## orthorhombic SmNiC$_2$ (space group #38), (211) surface, treated as non-magnetic
r²SCAN results
surface energy: 1.72 J/m2

## RbK3Hg4Sb4Te10Se2 (space group P1)
r²SCAN results
theoretical band gap: 1.31 eV

## Pb2BiAuS4 (space group Cm)
HSE results
theoretical band gap: 1.21 eV

## BaCa2Cd6P6 (space group P-31m)
r²SCAN results
net magnetic moment: 0.00 μB/atom

## monoclinic Cu$_2$Ta$_2$Nb$_2$O$_{11}$ (space group #15)
r²SCAN+U results
bulk modulus: 180 GPa

## tetragonal ErNiZnSi$_2$ (space group #119), (112) surface, treated as non-magnetic
r²SCAN results
surface energy: 1.47 J/m2

## orthorhombic Na$_3$HTe (space group #62)
derived from AMSET without the carriers' screening of phonons (r²SCAN's bands fitted to HSE06's, with spin-orbit coupling), and from the phonons' Boltzmann equation (r²SCAN) results
peak figure of merit with holes at 900 K for the lattice scaled from 300 K: 0.28

## cubic nickel monophosphide (space group #225), (310) surface, treated as non-magnetic
r²SCAN results
surface energy: 0.37 J/m2

## orthorhombic RbNiO$_2$ (space group #63)
GGA-PBEsol results
shear modulus: 16 GPa
Young's modulus: 41 GPa

## hexagonal scandium oxysulfide (space group #194), temperature: 300
Boltzmann equation in PET-MAD, on a structure that the potential relaxed and DFT didn't results
share of the lattice thermal conductivity that is tunnelling between modes at 300 K by the Boltzmann equation in a learned potential: 2.10 %
share of the heat-carrying phonons' scattering that is by four-phonon collisions at 300 K by the Boltzmann equation in a learned potential: 4.7 %
free path beyond which half of the heat is carried at 300 K by the Boltzmann equation in a learned potential: 18.1 nm
lattice thermal conductivity along a at 300 K by the Boltzmann equation in a learned potential: 16.05 W/(m K)
lattice thermal conductivity along b at 300 K by the Boltzmann equation in a learned potential: 16.05 W/(m K)
lattice thermal conductivity along c at 300 K by the Boltzmann equation in a learned potential: 9.84 W/(m K)

## rhombohedral ScSbTe$_3$ (space group #160), temperature: 600, bands: hse06, carriers: holes, doping: 19
AMSET without the carriers' screening of phonons (r²SCAN's bands fitted to HSE06's, with spin-orbit coupling) results
share of polar phonons in the pure crystal's scattering of holes at 600 K: 92 %
rate at which polar phonons scatter holes in the pure crystal at 600 K: 93.0 per ps
Seebeck coefficient with 10¹⁹ holes per cm³ at 600 K by AMSET: 246 μV/K

## trigonal BaMgMn$_2$O$_6$ (space group #162)
r²SCAN results
bulk modulus: 107 GPa

## ZnNi17O18(SeO3)2 (space group R-3m)
r²SCAN+U results
density: 5.82 g/cm³
energy above competing phases: 36 meV/atom

## TiO2-II (space group Pbcn)
r²SCAN results
bulk modulus: 229 GPa
measured: bulk modulus = 206 GPa (quasi-hydrostatic compression in a laser-heated diamond anvil cell)

## RbLi2I2Br (space group Pnma)
DD-r²SCANH with spin-orbit coupling results
theoretical band gap: 6.31 eV

## tetragonal indium vanadate (space group #141)
r²SCAN results
theoretical band gap: 3.01 eV